Computed values

## LiBa2AlS4 (P21/m)
HSE06 results
volume: 24.9 Å³ per atom

## BaZn2Sb2, (100) film, about 13 Å thick (on the ordered crystal's own axes), with Hg for the outermost Zn
HSE06 results
work function Φ: 4.19 eV

## As₂OS₂ (P1, triclinic), neutral Vac_O (site 2 of 2), 30-atom cell, from the pure elements
SevenNet-l3i5+D3(BJ) (machine-learned potential) results
E_f: 2.71 eV

## CoAgCu3 (R3m), neutral Cu vacancy (next to 3 Ag and 9 Cu), 35-atom cell
PBEsol+DMFT results
largest long-lived d-shell local moment in the paramagnetic state: 1.109 μB
maximum instantaneous local moment of a d shell: 1.686 μB

## Hf₂TaSSe₅, Nb_Ta in a sheet, 1 in 5
HSE06 results
remark: doubtful
work function Φ: 4.93 eV

## Nb₂Mn₃Rh (P6₃/mmc, hexagonal), neutral Nb_Rh, 36-atom cell
GGA-PBEsol results
D(E) averaged from about 0.4 eV below to about 0.4 eV above EF: 1.158 states/eV per atom

## AuZnPd₂In₂ (Cm, monoclinic)
BEEF-vdW results
volume: 18.2 Å³ per atom

## (010)-oriented Ag₂SiSeTe₂ surface (Cmc2₁, orthorhombic), 3.7 Å film
r²SCAN results
surface energy γ: 0.20 J/m^2

## SnGe3 (R-3), (10-10) surface, 9.0 Å film
BLYP results
work function Φ: 4.03 eV

## VFe₂S₄ (Pm, monoclinic)
SCAN+rVV10 results
calculated electronic band gap: 0.00 eV

## stillwellite-type SrBPO5 (P3221)
HSE06 results
ρ_calc: 3.728 g/cm3
mean NN distance: 1.609 Å
a: 6.875 Å
lattice constant c: 6.836 Å
average nearest-neighbor distance around Sr (CN = 10): 2.723 Å
measured: density 3.77 g/cm³ (trigonal, experimental density), a = 6.885 Å

## (111)-oriented La₆NiSn₂ surface (Fm3̄m, cubic), 5.9 Å film
r²SCAN results
surface energy γ: 0.65 J/m^2